compound	symmetry	case	theory	result	expt.
TaOsB	Pmma	-	DFT-PBE	volume per atom 12.4 A^3/atom	-
tetragonal CsInSnTe4	I-4	-	r2SCAN+rVV10	ρ_calc 4.73 g/cm3; E_coh 2.95 eV per atom	-
tetragonal strontium ferrate(VI)	I4_1/amd	-	r2SCAN+U	volume per atom 15.3 A^3/atom	-
cubic LiMnPtSn	F-43m	-	DFT-r2SCAN	ρ_calc 9.79 g/cm3; E_hull (compound itself excluded from the hull) -42 meV atom⁻¹; E_coh 4.06 eV per atom; DOS at EF 0.24 per eV per atom	-
cubic FePTa	F-43m	-	DFT-r2SCAN	magnetic moment 0.00 μB/atom	-
Tl2HgF4	I4/mmm	-	r2SCAN+rVV10	magnetic moment 0.00 μB/atom	-
tetragonal S4SiZn2	P-42m	-	r2SCANh	magnetic moment 0.00 μB/atom	-
monoclinic CrMgO7P2	P2	double counting: following, kelvin: 600	PBEsol+DMFT at 600 K	magnetic-ion contribution to the states at the poorer edge of the DMFT gap (0 if there is no gap or a wide band sets it) 78 %; average long-lived magnetic moment of the Cr atoms from DMFT 3.9 μB	-
Sr3Fe2O5	Immm	-	r2SCAN+rVV10	ρ_calc 5.29 g/cm3; E_hull (compound itself excluded from the hull) 51 meV atom⁻¹; E_coh 5.44 eV per atom	-
hexagonal AuCu2Sc3Si3	P-62m	-	DFT-r2SCAN	magnetic moment 0.00 μB/atom	-
orthorhombic Au2NaSn	Cmcm	-	DFT-r2SCAN	rigidity modulus 13 GPa; tensile modulus 36 GPa	-
monoclinic Cr2Mg3Mn2Se7	C2/m	-	r2SCAN+rVV10	largest site-resolved magnetic moment 4.35 μB; magnetization 0.00 T; Fermi-level spin polarization magnitude 0.0 %; magnetic energy difference ΔE = E_other − EFM (lowest-energy other order) -22 meV per magnetic atom	-
orthorhombic CsKTe3	Cmc2_1	-	DFT-HSE06	computed smallest direct band-gap energy Eg,dir 1.07 eV	-
beta-NaS	P63/mmc	-	DFT-HSE06	ΔEf -0.92 eV per atom	formation enthalpy -398 kJ/mol for Na2S2 (powder, 298.15 K, experimental value quoted from the National Bureau of Standards tables)
huntite-type YGa3(BO3)4	R32	-	DFT-HSE06	computed band gap 6.73 eV	-
tetragonal Ba2CuF2O2	I4/mmm	-	DFT-r2SCAN	ρ_calc 5.76 g/cm3; E_hull (compound itself excluded from the hull) 79 meV atom⁻¹; E_coh 4.98 eV per atom; DOS at EF 0.04 per eV per atom	-